Computed values

Compound, Space group, Case, lab value, Method, Result
monoclinic aluminum niobate, -, under uniaxial strain of +1.5% in the [010] direction, -, DD-PBE0, calculated smallest direct gap 6.259 eV
rhombohedral Y₂IrPd₃, R3̄m, at 12 GPa, -, PET-MAD-S 1.6 (machine-learned potential), volume 17.0 Å³/atom
FeNi4Zn3, P4/mmm, +2% biaxial strain in the (001) plane, -, DFT-PBEsol, volume 11.4 Å³/atom
monoclinic CuSn₂Sb₃, Cc, -, -, HLE17, density of states within about 0.4 eV of the Fermi level 0.132 states/eV per atom
HfO2, Pmn21, +2.25% shear strain between [100] and [010], unstrained HfO2 (phase not stated): refractive index = 1.95 (infrared), HSE06+BSE, binding energy of the lowest direct exciton 0.605 eV; refractive index at 589 nm with excitons 2.235
orthorhombic VMo₅, Cmmm, -, -, DFT (LDA), density of states within about 0.2 eV of the Fermi level 0.559 states/eV per atom
orthorhombic HfIr₆Sn, Cmmm, ordered variant in Cmmm, -, PET-MAD-S 1.6 (machine-learned potential), formation energy -0.42 eV/atom
cubic germanium selenide (GeSe), F4̄3m, -, GeSe (Pnma): volume = 22.91 Å³/atom (diffraction), DFT (LDA), volume 29.1 Å³/atom